Calculated properties

Task: estimate the LDA result for CaPtPb$_2$O$_6$ (space group Cmmm) (uniaxially strained by +1.5% along [100]).
Answer: elastic strain energy 1.578 meV/atom and uniaxial stress (tension positive) 2.382 GPa

Task: estimate the r²SCAN result for ordered Ga$_{0.5}$Al$_{0.5}$N (space group Pmmn).
Answer: cell length a 2.922 Å, cell parameter along the b axis 4.128 Å, c-axis lattice parameter 5.855 Å, mass density 5.865 g cm⁻³, mean NN distance 2.037 Å and shortest Ga–neighbor distance in the first coordination shell 2.064 Å

Q: What does GGA-PBEsol give for VAuGa (space group P-62m) (remark: not the ground state)?
A: The magnetic moment per atom is 0.53 μB per atom.

Q: What does HSE06 give for Pd2B (space group Pnnm) (+2% uniaxial strain along [001], other dimensions held)?
A: The near-Fermi-level density of states (DOS, window half-width ≈ 0.2 eV) is 0.220 states/eV per atom, the elastic strain energy is 3.956 meV/atom and the uniaxial stress (tension positive) is 4.810 GPa.

Task: estimate the PET-OMat-S (machine-learned potential) result for delafossite AgInO2 (space group R-3m).
Answer: cell volume per atom 15.4 A^3/atom
As measured, AgInO2 (R-3m) has a volume of 14.63 Å³/atom (diffraction).

Task: estimate the GGA-PBEsol result for Na$_2$PtO$_2$ (space group P-3m1) (in the unit cell of Na$_2$NiO$_2$).
Answer: frequency of the lowest Γ-point optical mode (negative values denote imaginary frequencies) -291.8 cm^-1

Q: What does r2SCAN+rVV10 give for ordered HfGe$_{0.5}$Si$_{0.5}$O$_4$ (space group C2/m)?
A: The electron band mass is 0.43 mₑ.

Task: estimate the HSE03 result for hcp titanium (+1.5% biaxial strain parallel to (10-10), zero out-of-plane strain).
Answer: calculated bandgap 0.00 eV
Experimentally, unstrained Ti (P63/mmc) has a band gap of 0 eV (a metal, no gap).